Computed values

NaCaNi2F7 (space group Imma)
functional: PBE+U
maximum spin magnetic moment on a single atom: 1.840 Bohr magnetons

YFe4Co2Sn6 (space group Immm)
functional: PBE
maximum spin magnetic moment on a single atom: 2.250 Bohr magnetons

MnTiO3 (space group R3c)
functional: LDA
maximum spin magnetic moment on a single atom: 4.447 Bohr magnetons
measured: ordered moment = 3.9 μB (for Mn, 2 K, neutron diffraction)

La2MnPtO6 (space group P21/c)
functional: PBE+U
maximum spin magnetic moment on a single atom: 4.510 Bohr magnetons

Gd2Zn2SiO7 (space group P-421m)
functional: PBE+U
maximum spin magnetic moment on a single atom: 6.840 Bohr magnetons

rock-salt MnS, keeping the CdS lattice
functional: HSE03
maximum spin magnetic moment on a single atom: 4.595 Bohr magnetons
measured: unstrained MnS (α, Fm-3m): ordered moment = 5 μB (for Mn, 4.2 K)

Ag2MnF4 (space group Fmmm)
functional: PBEsol
maximum spin magnetic moment on a single atom: 4.316 Bohr magnetons

Ba5Cr2Al3Sn (space group P-6m2)
functional: PBE
maximum spin magnetic moment on a single atom: 3.770 Bohr magnetons